layered perovskite Sr2RuO4 [I4/mmm] / LDA / E_form -2.48 eV atom⁻¹
CrF3 [R-3c] / r2SCAN0 / lattice parameter a 4.987 angstrom / c-axis lattice parameter 13.176 angstrom; vs expt.: a = 4.986, c = 13.214 Å (time-of-flight neutron powder diffraction)
rutile-type MgH2 / r2SCAN+D3 / atomic volume 9.8 Å^3/atom; vs expt.: volume 10.27 Å³/atom (diffraction)
Cs5P5Se12 [P-4] / r2SCAN / E_form -0.75 eV atom⁻¹
Heusler Rh2CuSn [Fm-3m] / BEEF-vdW, with its ensemble's spread / E_form -0.35 eV atom⁻¹
orthorhombic CuSO4 [Pnma] / MS2 / atomic volume 11.4 Å^3/atom; vs expt.: volume 11.36 Å³/atom (diffraction)
B2 RuGa / SCAN / atomic volume 13.3 Å^3/atom; vs expt.: volume 13.64 Å³/atom (diffraction)
spinel ZnCr2O4 / vdW-DF2 / lattice parameter a 8.538 angstrom; vs expt.: a = 8.317 Å (cubic spinel, powder, 300 K, X-ray diffraction)
orthorhombic SrPbO3 [Pnma] / r2SCAN / atomic volume 14.8 Å^3/atom; vs expt.: volume 14.54 Å³/atom (diffraction)
dioptase (CuSiO3·H2O) / r2SCAN / E_form -1.70 eV atom⁻¹; vs expt.: formation enthalpy -324.8 kcal/mol for CuSiO3(H2O) (dioptase)
rhombohedral AlH3 (aluminum hydride) [R-3c] / r2SCAN / atomic volume 8.3 Å^3/atom; vs expt.: AlH3 (Pnnm): volume 9.52 Å³/atom (293 K, diffraction)
orthorhombic BaSm2ZnO5 (barium samarium zinc oxide) [Pnma] / B3LYP (remark: of the electrons alone, at long wavelengths) / refractive index n 2.01 / birefringence 0.0244
spinel CdCr2Se4 [Fd-3m] / vdW-DF-cx / lattice parameter a 10.730 angstrom; vs expt.: a = 10.721 Å (spinel)
C14 HfMn2 [P63/mmc] / HSE06 (remark: in its own antiferromagnetic order) / magnetization M 0.00 μB per atom
rhombohedral MnPSe3 [R-3] / r2SCAN+D4 / lattice parameter a 6.356 angstrom / c-axis lattice parameter 20.201 angstrom; vs expt.: a = 6.387, c = 19.996 Å (rhombohedral layered van der Waals, hexagonal setting, diffraction)
triclinic La4Cu6MnS10 (lanthanum copper manganese sulfide) [P-1] / BEEF-vdW / spin magnetic moment μS on the manganese atom 4.26 Bohr magnetons
orthorhombic EuCdGeS4 [Ama2] / vdW-DF3-opt2 (remark: in its own antiferromagnetic order) / magnetization M 0.00 μB per atom
cubic Laves phase TmPt2 / r2SCAN+rVV10 (remark: 4f moments left out) / magnetization M 0.00 μB per atom
rock-salt EuS / PBE / magnetization M 3.48 μB per atom; vs expt.: saturation moment per atom 3.5 μB (NaCl type, low temperature)
double perovskite Ba2GdNbO6 [I4/m] / revPBE / E_form -2.90 eV atom⁻¹
monoclinic Ga4SnSe7 (gallium tin selenide) [Pc] / r2SCAN, corrected for spin-orbit coupling / E_form -0.67 eV atom⁻¹
rock-salt LaSb [Fm-3m] / SCAN / calculated band-gap energy 0.00 eV; vs expt.: band gap 0 eV (NaCl type, a metal, no gap)
LiYbW2O8 [P2/c] / HSE06+D3 / calculated direct gap Eg^dir 4.72 eV
tetragonal FeTe [P4/nmm] / PBE0 (remark: in its own antiferromagnetic order) / magnetization M 0.00 μB per atom
tetragonal ThOTe [P4/nmm] / vdW-DF2 (remark: it relaxed far from the starting structure) / calculated band-gap energy 1.01 eV; vs expt.: optical gap 1.45 eV (at an unstated temperature, by optical absorption, on a single crystal)
orthorhombic Cs2CrO4 (cesium chromium oxide) [Pnma] / vdW-DF3-opt2 / E_form -2.22 eV atom⁻¹; vs expt.: formation enthalpy -341.45 kcal/mol (298.15 K, solution calorimetry)
fluorite ThO2 / r2SCAN / G_iso 94.2 GPa / elastic tensor component C44 76.3 GPa / elastic tensor component C66 76.3 GPa; vs expt.: shear modulus 100.6 GPa (polycrystal, 298 K, resonance), C44 79.7 GPa (fluorite, single crystal)
GdAl2 [Fd-3m] / revPBE / atomic volume 21.1 Å^3/atom
orthorhombic BiMg2VO6 (bismuth magnesium vanadium oxide) [Pnma] / r2SCAN / lattice parameter a 12.247 angstrom / unit-cell parameter b 5.451 angstrom / c-axis lattice parameter 7.909 angstrom
monoclinic Ba2TiO4 / PET-OMat (a learned potential that was trained on PBE), at its own relaxed structure and not DFT's / atomic volume 18.5 Å^3/atom; vs expt.: volume 17.61 Å³/atom (diffraction)
tetragonal BaTiO3 / LAK / calculated band-gap energy 2.31 eV; vs expt.: band gap 3.3 eV (perovskite, approximate)
skutterudite PrRu4P12 / AM05 / elastic tensor component C33 320 GPa / elastic tensor component C44 107 GPa / elastic tensor component C66 107 GPa